Within GGA-PBE, Cu₂NiPt (C2/m) (-1.5% isotropic strain within the (010) plane) is found to have a density of states at the Fermi level of 0.590 states/eV per atom, a ⟨v_F⟩ of 4.587 10⁵ m/s, a total energy per atom referenced to zero strain of 5.512 meV per atom and a ⟨σ_∥⟩ (tension positive) of -4.852 GPa. Within GGA-PBEsol, HfN (P63/mmc) (+2.4% uniaxial strain along [0001], other dimensions held) is found to have a N(E) within ~0.2 eV of E_F of 0.281 states/eV per atom, a total energy per atom referenced to zero strain of 11.06 meV per atom and a σ_uniaxial (tensile > 0) of 12.98 GPa. Within SevenNet-0 (machine-learned potential), K2TiTeO6 (Amm2) is found to have a G_VRH of 78.97 GPa, a modulus of elasticity (Hill average) of 192.1 GPa, a polycrystalline Poisson's ratio ν (Hill average) of 0.216, a v_L (polycrystal) of 6.965 km/s, a transverse sound velocity v_t of the polycrystalline aggregate of 4.192 km/s and a θ_D from the mean sound velocity of 588.2 K. ordered Sc₀.₅In₀.₅N (R3̄m) was studied in HSE06 hybrid DFT, where its computed VBM–CBM gap equals 3.12 eV. Within PBE+D3, B₂PN (P4̄m2) (-1.6% isotropic strain within the (001) plane) is found to have a lowest zone-center optical phonon frequency (negative if imaginary) of 419.3 cm-1. Within MACE-MPA-0 (machine-learned potential), ordered Si₀.₅Sn₀.₅ (P6₃/mmc) is found to have a relative energy vs. the R3m polymorph of 248.3 meV per atom. Within HSE06 hybrid DFT, Al₂NP (R3m) (+1.6% strain applied along the [11̄00] axis) is found to have a computed VBM–CBM gap of 0.22 eV. PbSnSSe (R3m) was studied in GGA-PBEsol, where its heat of formation equals -0.49 eV/atom. AlGa₅N₆ (P3m1) was studied in SevenNet-l3i5 (machine-learned potential), where its mean atomic volume equals 11.5 Å³/atom. Within MACE-MPA-0 (machine-learned potential), V₂GdLaO₈ (I4̄m2) (remark: without LO-TO splitting) is found to have a maximum zone-center phonon frequency (no LO-TO splitting) of 852 cm-1. Measurements on Mo (Im-3m) find a volume of 15.59 Å³/atom (diffraction). omega-molybdenum was studied in MACE-MPA-0 (machine-learned potential), where its mean atomic volume equals 16.3 Å³/atom. Within GGA-PBEsol, NaAu2Ni2P4 (P-3m1) is found to have a mean atomic volume of 17.0 Å³/atom. Within GGA-PBE, Co₃Sc₂Si₅ (C2/c) is found to have a cell length a of 10.44 Å, a lattice parameter b of 11.23 Å, a cell length c of 5.341 Å and an angle β between the conventional lattice vectors a and c of 118.1 °. Within r2SCAN meta-GGA, GaCdCuO₃ (P3m1) (P = 8 GPa) is found to have a N(E) within ~0.2 eV of E_F of 0.645 states/eV per atom. fluorite-type barium dichloride (-1.5% strain applied along the [001] axis) was studied in HSE06@PBE, where its computed VBM–CBM gap equals 6.69 eV. Fe6CoPdNi2 (P4mm) (-1.5% uniaxial strain along [100]) was studied in PET-OMat-S (machine-learned potential), where its total energy per atom referenced to zero strain equals 0.960 meV per atom and its σ_uniaxial (tensile > 0) equals -1.721 GPa. Ni₂Pt₂Pd (Imm2) was studied in PET-OMat-S (machine-learned potential), where its lowest zone-center optical phonon frequency (negative if imaginary) equals 68.25 cm-1. Experiment gives unstrained ZrSi (B27, Pnma) a band gap of 0 eV (metallic, no gap). Within GGA-PBE, alpha-zirconium monosilicide (+3% isotropic strain within the (001) plane) is found to have a computed VBM–CBM gap of 0.00 eV. fluorite-type LaH2 (Fm-3m) (started as I4/mmm) was studied in PET-OMat-S (machine-learned potential), where its total energy relative to the CaF₂-type structure equals 0.26 meV per atom. WCoNi2 (Pmmm) was studied in GGA-PBEsol (remark: not the ground state), where its crystal density equals 12.90 g/cm³, its average nearest-neighbor distance equals 2.432 Å, its cell length a equals 2.577 Å, its lattice parameter b equals 3.627 Å, its cell length c equals 4.958 Å and its average nearest-neighbor distance at the 12-coordinate W site equals 2.556 Å. MnCoPt (I4mm) was studied in GGA-PBEsol, where its mean atomic volume equals 12.6 Å³/atom. Within r2SCAN meta-GGA, HfC (hafnium(IV) carbide) (Fm3̄m) (lattice fixed to that of TiC) is found to have a N(E) within ~0.2 eV of E_F of 0.112 states/eV per atom. Experimentally, NaNbO3 (Pbcm) has a band gap of 3.48 eV. Within HSE06@PBE, ilmenite-type sodium metaniobate is found to have a computed VBM–CBM gap of 6.14 eV. Within SevenNet-l3i5 (machine-learned potential), Ni₂PtCoSi₄ (Pm) is found to have a G_VRH of 50.22 GPa, a modulus of elasticity (Hill average) of 136.8 GPa, a polycrystalline Poisson's ratio ν (Hill average) of 0.362, a v_L (polycrystal) of 5.441 km/s, a transverse sound velocity v_t of the polycrystalline aggregate of 2.532 km/s and a θ_D from the mean sound velocity of 362.7 K. SbAlPAs (Pmm2) (P = 1 GPa) was studied in GGA-PBE, where its N(E) within ~0.2 eV of E_F equals 0.285 states/eV per atom and its ⟨v_F⟩ equals 5.645 10⁵ m/s. W3MoSe8 (Pmm2) (at 6 GPa) was studied in SevenNet-l3i5+D3(BJ) (machine-learned potential), where its mean atomic volume equals 18.2 Å³/atom. Within GGA-PBEsol, FeNi₄CuS₈ (F4̄3m) (lattice fixed to that of CuCr₄FeS₈) is found to have a magnetization M of 0.07 μ_B/atom. Within DFT-LDA, a free-standing 2D crystal of HfSe₂ (hafnium(IV) selenide) is found to have an electron affinity χ of 5.25 eV. HfZrO4 (R-3m) was studied in vdW-DF-cx, where its mean atomic volume equals 10.9 Å³/atom. ordered MnGa₀.₅Al₀.₅Ge (P4mm) (-1.6% isotropic strain within the (110) plane) was studied in MACE-MPA-0 (machine-learned potential), where its total energy per atom referenced to zero strain equals 5.252 meV per atom and its ⟨σ_∥⟩ (tension positive) equals -3.651 GPa. Within r2SCAN meta-GGA, ε-Ti2N (P42/mnm) (-0.8% biaxial strain in the (001) plane) is found to have a N(E) within ~0.2 eV of E_F of 0.455 states/eV per atom, a total energy per atom referenced to zero strain of 2.523 meV per atom and a ⟨σ_∥⟩ (tension positive) of -3.898 GPa. Ta₂S₅ (I4/mmm) (P = 3 GPa) was studied in DFT-LDA, where its mean atomic volume equals 30.3 Å³/atom.